## gamma-lithium phosphate, +3% biaxial strain in the (010) plane, other dimensions held
DFT-HSE06 results
calculated E_g^dir: 7.479 eV
measured: unstrained Li3PO4 (Pnma): optical gap = 8.16 eV (single crystal, 293 K, optical absorption edge at K = 100 cm-1)

## KLaHf₂O₆ in No. 38
TPSS results
calculated E_g^dir: 3.846 eV

## Rh₄As₄Te₃Se in No. 146
DFT-r2SCAN results
calculated E_g^dir: 1.123 eV

## Pb₃Cd₂S₃Te₂ in No. 160, +3% uniaxial strain along [1-100]
DFT-HSE06 results
calculated E_g^dir: 1.543 eV
strain energy per atom: -0.742 meV/atom
uniaxial stress σ (positive in tension): -0.241 GPa

## SiBiSe₃ in No. 148
B1WC results
calculated E_g^dir: 1.492 eV

## SrSbO₃ in No. 12
DFT-HSE06 results
calculated E_g^dir: 2.838 eV

## Ba₄Zn₂PNAs₂ in No. 6, -1.5% biaxial strain in the (001) plane, other dimensions held
BLYP+D3(BJ) results
calculated E_g^dir: 0.605 eV

## CaB2GeO6 in R-3
DFT-r2SCAN results
calculated E_g^dir: 5.696 eV

## C14H8Se2 in Pbca, at 1 GPa
r²SCAN+rVV10 results
calculated E_g^dir: 2.520 eV

## ScTlSe2O8 in P-3m1
DD-RSH-CAM results
calculated E_g^dir: 8.031 eV

## Sn₂HfSSe₅ in No. 156
HISS results
calculated E_g^dir: 1.880 eV
hole effective mass (harmonic mean over directions): 0.507 mₑ

## Ba₃SrNb₂O₉ in No. 164, +6.75% shear strain between [0001] and [11-20]
DFT-r2SCAN results
calculated E_g^dir: 3.325 eV